compound; space group; expt.; functional; remark; formation energy from the elements [eV/atom]
α-diplatinum silicide; -; formation enthalpy -190 kJ/mol (298.15 K, calorimetry); rev-vdW-DF2; -; -0.6
Sn3GeSi8; Cm; -; PBEsol; -; 0.1
GaAlInP3; P3m1; -; PBEsol+D3(BJ); doubtful: it includes the strain energy of another functional's geometry; -0.3
Ge9SnSi2; Cm; -; PBEsol+SOC; doubtful: it includes the strain energy of another functional's geometry; 0.1